{"compound": "wurtzite aluminum nitride", "system": "ε_biax = -0.75% in the (0001) plane", "lab value": "unstrained AlN (P63mc): volume = 10.43 Å³/atom (diffraction)", "method": "MEAM (force field)", "volume [Å³/atom]": 10.4}
{"compound": "Sn3AuZr5", "space_group": "P63/mcm", "method": "SevenNet-l3i5 (machine-learned potential)", "volume [Å³/atom]": 22.2}
{"compound": "Al2PtIr", "space_group": "P4/mmm", "system": "ε_biax = +3% in the (001) plane", "method": "PBE", "out-of-plane strain ε⊥ for the (001) orientation [%]": -4.650}
{"compound": "MnTl2GeTe4", "space_group": "I-42m", "system": "ε_biax = +2.4% in the (001) plane", "lab value": "unstrained MnTl2GeTe4 (I-42m): volume = 30.70 Å³/atom (175 K, diffraction)", "method": "SevenNet-0 (machine-learned potential)", "volume [Å³/atom]": 33.5}
{"compound": "TaSi2", "space_group": "I4/mmm", "method": "PBE", "average DOS within approximately ±0.2 eV of the Fermi level [states/eV per atom]": 0.276, "average vF [10⁵ m/s]": 7.753}
{"compound": "Pd2Pt2GeSi3", "space_group": "Pm", "system": "ε_biax = -1.5% in the (001) plane", "method": "PBEsol", "average DOS within approximately ±0.2 eV of the Fermi level [states/eV per atom]": 0.265}
{"compound": "RuMoSi", "space_group": "F-43m", "method": "PBEsol", "lowest ω_opt(Γ) (< 0 if imaginary) [1/cm]": 231.1}
{"compound": "ordered Sc0.5Al0.5N", "space_group": "Cm", "method": "PBEsol", "volume [Å³/atom]": 12.1}
{"compound": "Cd2Pb2S3Se", "space_group": "P3m1", "method": "GLLB-SC", "calculated VBM–CBM gap [eV]": 2.39}
{"compound": "ordered NiS0.5Se0.5", "space_group": "P-4m2", "method": "PBE", "ρ_calc [g/cm³]": 5.433, "mean nearest-neighbor separation [angstrom]": 2.211, "cell parameter a [angstrom]": 3.688, "c-axis lattice parameter [angstrom]": 5.133, "average nearest-neighbor distance at the 4-coordinate Ni site [angstrom]": 2.249}
{"compound": "ordered MoSe0.5S1.5", "system": "2D sheet, in-plane εxx = εyy = +0.8%", "method": "Stillinger-Weber (force field)", "lowest ω_opt(Γ) (< 0 if imaginary) [1/cm]": 135.2}
{"compound": "cubic perovskite NbSrO3", "system": "under uniaxial strain of -1.5% in the [110] direction, other dimensions fixed", "method": "PET-OMAD-S (machine-learned potential)", "lowest ω_opt(Γ) (< 0 if imaginary) [1/cm]": 77.78}
{"compound": "paratellurite (tellurium dioxide)", "system": "ε_biax = +3% in the (100) plane", "lab value": "unstrained TeO2 (P41212): optical gap = 3.5 eV", "method": "HSE06@PBE", "calculated VBM–CBM gap [eV]": 4.04}
{"compound": "Na5Cl4Br", "space_group": "R-3m", "system": "+2.4% biaxial strain in the (0001) plane, other dimensions held", "method": "LDA", "average electron effective mass [m_0]": 0.36}
{"compound": "Mo3Ti2HfN6", "space_group": "P3m1", "system": "ε_biax = +1.6% in the (0001) plane", "method": "r2SCAN", "volume [Å³/atom]": 10.4}
{"compound": "InAl4P3As2", "space_group": "R3m", "system": "+0.8% biaxial strain in the (0001) plane", "method": "PBE", "volume [Å³/atom]": 23.2}
{"compound": "PbSiGe2", "space_group": "P3m1", "system": "ε_biax = +0.75% in the (0001) plane", "method": "PBE", "calculated VBM–CBM gap [eV]": 0.00}
{"compound": "LiBiF4", "space_group": "R-3m", "method": "HSE06@PBE", "calculated smallest direct gap [eV]": 5.855}
{"compound": "delafossite CuRhO2", "space_group": "R-3m", "system": "-0.8% uniaxial strain along [1-100]", "lab value": "CuRhO2 (R-3m): optical gap = 1.9 eV (roughly, at an unstated temperature, by diffuse reflectance, on a powder)", "method": "optB88-vdW", "calculated VBM–CBM gap [eV]": 0.76}
{"compound": "magnesium metagermanate (MgGeO3)", "space_group": "Cm", "system": "under uniaxial strain of +1% in the [100] direction, other dimensions fixed", "lab value": "unstrained MgGeO3 (Pbca): optical gap = 5.68 eV (polycrystal, 295 K, diffuse reflectance)", "method": "r2SCAN", "calculated smallest direct gap [eV]": 0.847}
{"compound": "Mn2ZnTe3", "space_group": "P-3m1", "system": "-1% uniaxial strain along [0001]", "method": "PBEsol", "cell parameter a [angstrom]": 3.919, "c-axis lattice parameter [angstrom]": 9.841, "ρ_calc [g/cm³]": 7.080, "mean nearest-neighbor separation [angstrom]": 2.780, "shortest bond length from Mn to its first coordination sphere [angstrom]": 2.764, "maximum first-shell bond length around manganese [angstrom]": 2.767}
{"compound": "LuAl2GaO6", "space_group": "R3", "method": "r2SCAN", "lowest ω_opt(Γ) (< 0 if imaginary) [1/cm]": 149.8}
{"compound": "cubic perovskite lead metastannate", "lab value": "PbSnO3 (Fd-3m): band gap = 2.8 eV (powder, UV-vis diffuse reflectance)", "method": "HSE06", "calculated smallest direct gap [eV]": 4.164}
{"compound": "B4 magnesia", "lab value": "MgO (Fm-3m): longitudinal speed of sound = 9.32 km/s (293 K), transverse speed of sound = 5.76 km/s (293 K), Debye temperature = 945 K (300 K, from elastic constants); MgO (cubic, Fm-3m): Poisson's ratio = 0.175 (293 K, polycrystal average from single-crystal data)", "method": "PBEsol", "single-crystal elastic constant C33 [GPa]": 105.1, "single-crystal elastic constant C44 [GPa]": 61.57, "Poisson's ratio (Hill)": 0.339, "polycrystalline longitudinal sound velocity [km/s]": 7.715, "transverse acoustic velocity vT in polycrystalline form [km/s]": 3.811, "Debye temperature from elastic constants [K]": 559.0}
{"compound": "ReMo2PtS8", "space_group": "P3m1", "method": "r2SCAN", "remark": "doubtful: it includes the strain energy of another functional's geometry", "formation energy from the elements [eV atom⁻¹]": -0.49}
{"compound": "ordered Hf0.5Zr0.5O2", "space_group": "P-4m2", "system": "ε_biax = -1.2% in the (100) plane", "method": "HSE06@PBE", "calculated VBM–CBM gap [eV]": 6.23}
{"compound": "lead nickel tungstate (Pb2NiWO6)", "space_group": "Fm-3m", "system": "uniaxial [001] strain of +1%", "method": "r2SCAN", "volume [Å³/atom]": 12.6}
{"compound": "VHfN2", "space_group": "P-6m2", "method": "SevenNet-l3i5 (machine-learned potential)", "lowest ω_opt(Γ) (< 0 if imaginary) [1/cm]": 166.1}
{"compound": "AgBP2S6", "system": "2D sheet, in-plane εxx = εyy = +0.75%", "method": "PBE", "orientationally averaged effective hole mass (harmonic average) [m_0]": 0.849, "ΔE vs. the undeformed cell [meV per atom]": 0.739, "avg. in-plane σ2D (tension > 0) [N/m]": 0.459}
{"compound": "VZr2N3", "space_group": "P-6m2", "system": "lattice fixed to that of Nb2VN3", "method": "LDA", "average DOS within approximately ±0.2 eV of the Fermi level [states/eV per atom]": 0.511}
{"compound": "cubic scandium mononitride", "lab value": "Debye temperature = 721 K", "method": "PBE", "Poisson's ratio (Hill)": 0.191, "polycrystalline longitudinal sound velocity [km/s]": 9.766, "transverse acoustic velocity vT in polycrystalline form [km/s]": 6.033, "Debye temperature from elastic constants [K]": 877.6}
{"compound": "Al2Bi5LaO12", "space_group": "Cm", "method": "SevenNet-0 (machine-learned potential)", "remark": "without LO-TO splitting", "top zone-centre optical mode [1/cm]": 714}